Relaxed structures from a DFT study of Ni on Si's site in ZrSiO4 (I41/amd)

They can include metastable forms and reference structures, such as a clean host or a free molecule. Learned potentials proposed many of the starting structures, and made any amorphous part.

A periodic cell (NiO64Si15Zr16, net moment 2 μB), relaxed in DD-RSH-CAM:
96
Lattice="6.6226 -6.6226 5.988 6.6226 6.6226 5.988 -6.6226 -6.6226 5.988" pbc="T T T"
O -1.211 -1.632 2.667
O 1.208 -1.628 2.662
Si 0 -1.658 3.736
Zr 3.304 1.659 3.789
O 3.312 -2.862 4.165
O 3.337 -0.448 4.171
O 0.002 -2.875 4.806
O -0.001 -0.47 4.834
Zr 0 -4.975 5.247
Si 3.323 -1.656 5.239
O -2.121 -4.97 5.666
O 2.119 -4.97 5.666
O -4.548 -4.929 5.675
O 4.548 -4.921 5.676
O 2.125 1.661 5.733
O 4.541 1.661 5.677
O 2.118 -1.656 6.315
O 4.539 -1.656 6.31
Si -3.329 -4.962 6.746
Si 3.328 -4.962 6.746
Zr 0 -1.667 6.71
Zr 6.622 -1.52 6.7
Zr 6.62 4.962 6.69
Si 3.343 1.659 6.769
O 6.617 -6.255 6.943
O 0 -6.179 7.148
O -0.001 -3.77 7.136
O 6.644 -3.707 7.085
O 6.623 0.482 7.164
O 6.624 2.878 7.164
O -3.337 -6.173 7.814
O 3.34 -6.176 7.811
O -3.346 -3.752 7.816
O 3.344 -3.753 7.817
O 3.356 0.444 7.836
O 3.346 2.868 7.843
Zr -3.314 -8.267 8.235
Zr 3.315 -8.267 8.234
Si 0 -4.97 8.225
Zr 3.315 -1.662 8.235
Si 6.622 1.688 8.248
Ni 6.624 -5.135 8.293
O -1.209 -8.266 8.645
O 1.209 -8.269 8.646
O -1.212 -1.698 8.614
O 1.215 -1.7 8.615
O 5.425 -1.67 8.635
O 7.829 -1.658 8.641
O -1.208 -4.963 9.298
O 1.205 -4.962 9.3
O 5.417 1.666 9.322
O 7.829 1.665 9.321
O 5.341 -4.989 9.486
O 7.907 -4.997 9.489
Si -0.001 -8.28 9.718
Si 0.001 -1.696 9.674
Si 6.625 -1.663 9.724
Zr 3.322 1.664 9.737
Zr 9.925 1.663 9.74
Zr 3.318 -4.964 9.773
O 3.307 -9.487 10.156
O 3.286 -7.072 10.157
O 3.308 -2.854 10.154
O 9.938 -2.854 10.152
O 3.303 -0.44 10.157
O 9.947 -0.438 10.16
O 0.003 -0.472 10.702
O -0.003 -9.478 10.79
O 0.001 -7.051 10.79
O 0.001 -2.876 10.78
O 6.624 -2.853 10.818
O 6.619 -0.443 10.791
Zr 0 -11.658 11.138
Si 3.301 -8.28 11.227
Zr -0.002 -4.939 11.201
Si 3.312 -1.65 11.229
Si 9.934 -1.651 11.23
Zr 6.625 -4.969 11.254
O 2.08 -4.963 11.667
O 4.499 -4.963 11.718
O 2.084 -8.276 12.298
O 4.505 -8.278 12.302
O 2.101 -1.665 12.296
O 11.144 -1.669 12.297
O 4.517 -1.649 12.307
O 8.727 -1.649 12.305
Zr 6.623 -1.657 12.717
Si 3.281 -4.963 12.756
O 6.623 -6.191 13.147
O 6.622 -3.756 13.151
O 3.268 -6.176 13.824
O 3.276 -3.755 13.829
Zr 3.31 -8.282 14.226
Si 6.623 -4.975 14.204
O 5.41 -4.981 15.276
O 7.836 -4.98 15.276
